First-principles data

MgCdZnO3 [#44] by r2SCAN+rVV10 → calculated largest gap near EF 1.107 eV, calculated HOMO-LUMO energy gap ΔEHL 1.107 eV
wurtzite MgTe [P63mc], As substituting for Te, 1 in 18 by GGA-PBEsol → calculated largest gap near EF 2.280 eV, calculated HOMO-LUMO energy gap ΔEHL 0.000 eV; vs lab value: undoped MgTe (β, wurtzite, P63mc): band gap 3.49 eV (direct)
Na5H7Se4O18 [#2], Te_Se (site 1 of 2), substituted fraction x = 1/4 by HSEsol → calculated largest gap near EF 4.285 eV, calculated HOMO-LUMO energy gap ΔEHL 4.285 eV
In2GaAlO6 [P-6m2], neutral Ga-on-In antisite, 30-atom cell by HSE06@PBE → calculated largest gap near EF 3.089 eV, calculated HOMO-LUMO energy gap ΔEHL 3.089 eV
MgSc2S4 [I41/amd], Y substituting for Sc, 1 in 8 by HSE → calculated largest gap near EF 2.646 eV, calculated HOMO-LUMO energy gap ΔEHL 2.646 eV; vs lab value: undoped MgSc2S4 (Fd-3m): band gap 3.0 eV (powder, 300 K, optical)
matlockite-type BaFBr, V_F (q = 0), 24-atom supercell by GGA-PBE → calculated largest gap near EF 3.665 eV, calculated HOMO-LUMO energy gap ΔEHL 0.603 eV; vs lab value: undoped BaFBr (P4/nmm): band gap 8.3 eV (excitation spectrum threshold)
GaInO3 [#155], In_Ga (q = 0), 40-atom supercell by HSE06@PBE → calculated largest gap near EF 3.274 eV, calculated HOMO-LUMO energy gap ΔEHL 3.274 eV; vs lab value: undoped GaInO3 (β-Ga2O3 type, C2/m): band gap 3.3 eV (approximate)
low quartz (SiO2), N_O, doped with 16.7% nitrogen by HSE → calculated largest gap near EF 3.648 eV, calculated HOMO-LUMO energy gap ΔEHL 2.802 eV, total magnetization of the cell 1 Bohr magnetons, largest on-site spin moment 0.582 Bohr magnetons; vs lab value: undoped SiO2 (quartz, P3121): band gap 9.0 eV (approximate)
LiGaS2 [#33], V_S (q = 0) (site 1 of 2), 32-atom supercell by PBEsol+D3(BJ) → calculated largest gap near EF 2.448 eV, calculated HOMO-LUMO energy gap ΔEHL 2.448 eV; vs lab value: undoped LiGaS2 (orthorhombic Pna21): band gap 4.15 eV (single crystal, optical absorption)
ordered Sc0.625Al0.375N [#35] by GGA-PBEsol → calculated largest gap near EF 0.487 eV, calculated HOMO-LUMO energy gap ΔEHL 0.487 eV
rock-salt PbTe [Fm-3m] by SCAN → calculated largest gap near EF 0.961 eV, calculated HOMO-LUMO energy gap ΔEHL 0.961 eV; vs lab value: band gap 0.29 eV (NaCl type, at L)
ordered CdIn0.5Ga1.5O4 [#166] by PBE+D3(BJ) → calculated largest gap near EF 1.231 eV, calculated HOMO-LUMO energy gap ΔEHL 1.231 eV
cobalt blue (CoAl2O4), Zn_Co, substituted fraction x = 1/4 by HSE (remark: doubtful) → calculated largest gap near EF 4.996 eV; vs lab value: CoAl2O4 (Fd-3m): band gap 3.9 eV (powder, nanostructure, diffuse reflectance)
ScGa3Al2N6 [#156] by GLLB-SC → calculated largest gap near EF 4.232 eV, calculated HOMO-LUMO energy gap ΔEHL 4.232 eV
PbMgSeTe [R3m], neutral Te vacancy, 28-atom cell by PW91 (remark: doubtful) → calculated largest gap near EF 0.512 eV
ordered Mg0.25Zn0.75O [#38], Cu_Zn (site 1 of 2), substituted fraction x = 1/12 by GGA-PBE → calculated largest gap near EF 0.411 eV, calculated HOMO-LUMO energy gap ΔEHL 0.000 eV; vs lab value: Mg0.25Zn0.75O (alloy, P63mc): band gap 3.83 eV (film, optical absorption)
ordered Mo0.5W0.5S1.5Se0.5 [#156], V_S (q = 0) (site 4 of 6), 36-atom supercell by HSE06@PBE → calculated largest gap near EF 0.629 eV, calculated HOMO-LUMO energy gap ΔEHL 0.629 eV
Ga3Al3P2As4 [#8], Hg_Al (next to 4 As), doped with 16.7% mercury by rev-vdW-DF2 → calculated largest gap near EF 0.427 eV, calculated HOMO-LUMO energy gap ΔEHL 0.000 eV
ordered LiTa0.5Nb0.5O3 [#146], Mg_Li (site 1 of 2), substituted fraction x = 1/8 by r²SCAN → calculated largest gap near EF 3.697 eV, calculated HOMO-LUMO energy gap ΔEHL 0.000 eV
ordered W0.5Mo0.5S2 [#164] by HSE06@PBE → calculated largest gap near EF 1.312 eV, calculated HOMO-LUMO energy gap ΔEHL 1.312 eV; vs lab value: W0.5Mo0.5S2 (alloy, P63/mmc): band gap 1.4 eV (photoluminescence at ambient conditions)
ordered Sn0.25Si0.75C [#215] by GFN1-xTB (tight binding) → calculated largest gap near EF 2.101 eV, calculated HOMO-LUMO energy gap ΔEHL 2.101 eV
ordered In0.5Ga0.5S [#186], Ga_In (q = 0), 32-atom supercell at +1.5% (0001) epitaxial strain by r2SCAN+D4 → calculated largest gap near EF 1.158 eV, calculated HOMO-LUMO energy gap ΔEHL 1.158 eV
4H-ZnS, Au_Zn (site 1 of 2), substituted fraction x = 1/16 by PBEsol+D3(BJ) → calculated largest gap near EF 1.647 eV, calculated HOMO-LUMO energy gap ΔEHL 0.000 eV; vs lab value: undoped ZnS (4H, P63mc): band gap 3.85 eV
Ga2AlAs3 [P21], neutral Ga-on-Al antisite, 24-atom cell by HSE06@PBE → calculated largest gap near EF 1.527 eV, calculated HOMO-LUMO energy gap ΔEHL 1.527 eV